{"formula": "zinc-blende SnC", "xc": "r²SCAN", "total energy with respect to the P63mc structure [meV per atom]": 1.61}
{"formula": "FePd", "sg": "R-3m", "case": "ε_biax = -3% in the (0001) plane", "xc": "PBEsol", "a-axis length [Å]": 2.599, "lattice constant c [Å]": 13.14, "crystallographic density Dx [g/cm³]": 10.51, "avg. NN distance rNN [Å]": 2.599, "shortest Pd–X distance (X in the first shell) [Å]": 2.599, "distance from Pd to its farthest first-shell neighbor [Å]": 2.655}
{"formula": "RbInS2", "sg": "I-42d", "case": "at 4.5 GPa", "xc": "PBE", "CBM effective mass [m_e]": 0.31}
{"formula": "LaYAl2O6", "sg": "I-42m", "case": "ε_biax = -2% in the (001) plane", "xc": "PBE", "ΔE vs. the undeformed cell [meV per atom]": 9.335, "mean in-plane normal stress in the tension-positive convention [GPa]": -7.001}
{"formula": "IrPt2NiAl4", "sg": "Pmm2", "xc": "r²SCAN", "remark": "doubtful: it includes the strain energy of another functional's geometry", "ΔHf [eV atom⁻¹]": -0.92}
{"formula": "Ga5AlN6", "sg": "P3m1", "xc": "PBEsol", "ΔHf [eV atom⁻¹]": -0.77}
{"formula": "Cu4In7Sb", "sg": "R3m", "xc": "SevenNet-0 (machine-learned potential)", "elastic constant C44 [GPa]": 10.21, "νH": 0.413, "speed of sound (longitudinal, polycrystalline) [km/s]": 3.092, "transverse wave speed cT in a polycrystalline solid [km/s]": 1.192, "ΘD (elastic) [K]": 143.1}
{"formula": "rock-salt CaO", "sg": "Fm-3m", "case": "at p = 0.5 GPa", "xc": "r2SCAN+D4", "remark": "without LO-TO splitting", "highest-frequency Γ mode without LO–TO splitting [cm⁻¹]": 290, "experiment": "CaO (Fm-3m) at ambient pressure: highest zone-centre phonon = 311 cm⁻¹"}
{"formula": "Ba2GeMoO6", "sg": "P4/mmm", "xc": "PBE", "elastic constant C13 [GPa]": 58.79, "elastic constant C33 [GPa]": 137.1, "elastic constant C44 [GPa]": 92.50, "max. atomic spin moment ms [μB]": 0.473}
{"formula": "fluorite-type CoSi2", "case": "ε_biax = -3% in the (001) plane", "xc": "PBEsol", "lowest zone-center optical phonon frequency (negative if imaginary) [cm⁻¹]": 317.3}
{"formula": "Ga4PAs2Sb", "sg": "Pm", "xc": "PET-MAD-S 1.6 (machine-learned potential)", "Hill-averaged shear modulus GH [GPa]": 38.86, "Hill-averaged Young's modulus [GPa]": 96.47, "νH": 0.241, "empirically estimated Vickers hardness [GPa]": 5.868, "speed of sound (longitudinal, polycrystalline) [km/s]": 4.721, "transverse wave speed cT in a polycrystalline solid [km/s]": 2.757}
{"formula": "hexagonal Mg2Ni", "sg": "P6222", "case": "+2.4% biaxial strain parallel to (11-20), zero out-of-plane strain", "xc": "PBE", "DOS near EF (about ±0.4 eV) [states/eV per atom]": 0.542, "ΔE vs. the undeformed cell [meV per atom]": 8.996, "mean in-plane normal stress in the tension-positive convention [GPa]": 3.350}
{"formula": "AuCuMn2Sb2", "sg": "Cm", "case": "+0.5% strain applied along the [001] axis", "xc": "PBE", "DOS near EF (about ±0.4 eV) [states/eV per atom]": 0.353, "max. atomic spin moment ms [μB]": 4.063, "ΔE vs. the undeformed cell [meV per atom]": 0.072, "uniaxial tensile stress (negative in compression) [GPa]": 0.265}
{"formula": "Fe5Co4Ni", "sg": "R-3m", "case": "ε_biax = +0.75% in the (0001) plane", "xc": "PBEsol", "net magnetization [μB per atom]": 2.11, "experiment": "unstrained Fe5Co4Ni (alloy, Im-3m): saturation moment per atom = 2.126 μB (300 K, VSM saturation at room temperature)"}
{"formula": "ordered WHfS3.5Se0.5", "sg": "Pm", "xc": "PBE+D3(BJ)", "ΔHf [eV atom⁻¹]": -1.06}
{"formula": "YSc4N5", "sg": "I4/m", "case": "+2% biaxial strain in the (110) plane, other dimensions held", "xc": "PBEsol", "lowest zone-center optical phonon frequency (negative if imaginary) [cm⁻¹]": 139.1}
{"formula": "ilmenite-type AgBiO3", "xc": "r²SCAN", "remark": "doubtful", "DOS near EF (about ±0.2 eV) [states/eV per atom]": 0.192}
{"formula": "AgNi2Al", "sg": "P3m1", "case": "ε_biax = -3.6% in the (10-10) plane", "xc": "PBE", "DOS near EF (about ±0.2 eV) [states/eV per atom]": 0.943, "⟨vF⟩ [10⁵ m/s]": 2.594, "spin polarisation of the electronic states near the Fermi level [%]": -30.54, "max. atomic spin moment ms [μB]": 0.263, "ΔE vs. the undeformed cell [meV per atom]": 24.91, "mean in-plane normal stress in the tension-positive convention [GPa]": -8.259}
{"formula": "HfGe2SiO8", "sg": "Pmmm", "xc": "SevenNet-0 (machine-learned potential)", "lowest zone-center optical phonon frequency (negative if imaginary) [cm⁻¹]": 88.16}
{"formula": "PtAu2CoSi4", "sg": "Pm", "case": "constrained to the PtPd2CoSi4 lattice", "xc": "PBEsol", "avg. NN distance rNN [Å]": 2.338, "average Au-site bond length (10 nearest neighbors) [Å]": 2.663}
{"formula": "Zr2TiPtSi4", "sg": "Pm", "case": "-3% biaxial strain parallel to (001), zero out-of-plane strain", "xc": "r²SCAN", "avg. NN distance rNN [Å]": 2.448, "shortest Ti–X distance (X in the first shell) [Å]": 2.604, "distance from Ti to its farthest first-shell neighbor [Å]": 3.190}
{"formula": "MnFe4", "sg": "I4/mmm", "case": "+2% biaxial strain parallel to (001), zero out-of-plane strain", "xc": "MEAM (force field)", "remark": "doubtful: it relaxed to a cell whose proportions differ from the given one's by over 8%", "ΔE vs. the undeformed cell [meV per atom]": 9.560, "mean in-plane normal stress in the tension-positive convention [GPa]": 6.106}
{"formula": "MnTe", "sg": "P63/mmc", "case": "at p = 6 GPa", "xc": "HSE06", "max. atomic spin moment ms [μB]": 4.081, "experiment": "MnTe (P63/mmc): ordered moment = 4.62 μB (for Mn, at 2 K, by neutron diffraction, on a single crystal)"}
{"formula": "ordered YSc0.75In0.25N2", "sg": "P2/m", "case": "+2% strain along the [001] axis, no transverse cell relaxation", "xc": "PBEsol", "hole effective mass (harmonic mean over directions) [m_e]": 0.433, "ΔE vs. the undeformed cell [meV per atom]": 5.577, "uniaxial tensile stress (negative in compression) [GPa]": 7.091}